Computed values

Compound, Symmetry, System, measured, Method, Remark, Average volume per atom [Å³ per atom]
Au2Cu7, P-31m, -, -, SevenNet-l3i5 (machine-learned potential), -, 13
CuGaMg2Se4, I-4, at 4 GPa, -, DFT-r2SCAN, -, 23
Mn2Ge, P-62m, -, -, DFT-PBEsol, -, 13
CdO6Sr2U, Fm-3m, -, -, DFT-PBEsol, -, 15
C8H6As2O2Te4, P-1, at 1.5 GPa, -, rVV10, -, 15
InAlO2, Cm, -, -, DFT-HSE06, -, 19
AgCuAl2S4, I-42m, -, -, DFT-HSE06, -, 20
Ag4Au3Cu2In3, P3m1, -, -, DFT-PBEsol, -, 17
Ge4Ni6Pd, P3m1, -, -, MACE-MPA-0 (machine-learned potential), -, 13
Rb2TiWN4, I-4, +1% biaxial strain in the (001) plane, -, DFT-r2SCAN, -, 19
GaSr6Zn, Cmmm, -, -, SevenNet-l3i5 (machine-learned potential), -, 43
Fe9CoPt2, C2/m, +3% biaxial strain in the (001) plane, -, SevenNet-l3i5 (machine-learned potential), -, 13
Sr3HfFeRuO9, P3m1, -, -, DFT-r2SCAN, doubtful, 12
Nb2MoS8, C2/m, -, -, DFT-PBEsol, -, 25
Al7Nb2Ni2Ta, Cm, at 4 GPa, -, DFT-PBEsol, -, 14
Mg2Se2Sn3Te3, Immm, -0.75% biaxial strain in the (001) plane, -, DFT-HSE06, -, 28
IrTe3Y4, Cmmm, Imma order, -, DFT-PBEsol, -, 27
IInSe, P3m1, -, IInSe (I41/a): volume = 36.45 Å³/atom (diffraction), rev-vdW-DF2, -, 31
KCO2H, Cmcm, -2% biaxial strain in the (100) plane, -, PET-OMat-S (machine-learned potential), -, 14
CuPtO3, Cmmm, -, -, DFT-r2SCAN, -, 11
HgPbTe4Zn2, C2/m, -, -, PET-OMat-S (machine-learned potential), -, 28
CrPdSe4, P2/m, -, -, vdW-DF-cx, -, 20
CoMn3Sn4Y2, P-4m2, -, -, DFT-PBEsol, -, 20
CrIr6Mo, P4/mmm, -4.5% uniaxial strain along [100], -, DFT-PBEsol, -, 14